[BEEF-vdW] orthorhombic RhAsTe in Pca21 (remark: doubtful: it includes the strain energy of another functional's geometry): formation energy from the elements = -0.41 eV atom⁻¹
[PBEsol] Ga4AlSb5 in I-4: formation energy from the elements = -0.12 eV atom⁻¹
[PBEsol] orthorhombic Ta3Mo3Si8 in Amm2: formation energy from the elements = -0.48 eV atom⁻¹
[BEEF-vdW] tetragonal Hg2SnGeP4 in I-4: formation energy from the elements = 0.11 eV atom⁻¹
[HSE06] Ba3Ta2TiO9 in P-3m1: formation energy from the elements = -3.06 eV atom⁻¹
[TPSS] triclinic Li3Hg2In3Se6S2 in P1 (remark: doubtful: it includes the strain energy of another functional's geometry): formation energy from the elements = -0.72 eV atom⁻¹
[r2SCAN+rVV10] La2NiTiO6 in R-3 (remark: not the ground state; doubtful: it includes the strain energy of another functional's geometry): formation energy from the elements = -3.27 eV atom⁻¹
[r2SCAN] rhombohedral Mo6Cr7 in R-3m: formation energy from the elements = 0.26 eV atom⁻¹
[HSE06] monoclinic Ti2VNb2Cr2 in C2/m: formation energy from the elements = 0.40 eV atom⁻¹
[WC] Li3Ba3SbBi2 in P-62m: formation energy from the elements = -0.94 eV atom⁻¹
[vdW-DF3-opt2] ZrTi2Te6 in P-31m: formation energy from the elements = -0.77 eV atom⁻¹
[PBEsol] RbPO3 in P21/c: formation energy from the elements = -2.33 eV atom⁻¹; vs experiment: formation enthalpy -1237 kJ/mol (298.15 K, National Bureau of Standards evaluation of decomposition pressures)
[PET-OMAD-S (machine-learned potential)] BaCaZn in I4mm: formation energy from the elements = -0.10 eV atom⁻¹
[PBEsol] Sr2Mg5Ag5 in Pmmm: formation energy from the elements = -0.22 eV atom⁻¹
[vdW-DF2] orthorhombic IrAgPtNiAl4 in Amm2 (remark: doubtful: it includes the strain energy of another functional's geometry): formation energy from the elements = -0.49 eV atom⁻¹
[r2SCAN] Ba2MgBi2 in Ibam: formation energy from the elements = -1.03 eV atom⁻¹
[rVV10] monoclinic SbAsO3 in P21/c: formation energy from the elements = -1.38 eV atom⁻¹
[PET-OMAD-S (machine-learned potential)] HfTaAu in P4/nmm: formation energy from the elements = -0.35 eV atom⁻¹
[r2SCAN] cubic AgAu3Sn4Sb4 in P-43m: formation energy from the elements = 0.08 eV atom⁻¹
[r2SCAN] hexagonal SrPt3Si2 in P63/mmc: formation energy from the elements = -0.88 eV atom⁻¹
[LDA] corundum-type Ti2O3 (remark: doubtful: it includes the strain energy of another functional's geometry): formation energy from the elements = -3.29 eV atom⁻¹; vs experiment: formation enthalpy -1521 kJ/mol (trigonal, 298 K)
[HSE06] cubic CsKPdH6 in F-43m: formation energy from the elements = -0.26 eV atom⁻¹
[PET-OMat-S (machine-learned potential)] monoclinic Ag2CdGeTe2S2 in C2: formation energy from the elements = -0.24 eV atom⁻¹
[r2SCAN] HfTiPd4O12 in C2/m: formation energy from the elements = -1.48 eV atom⁻¹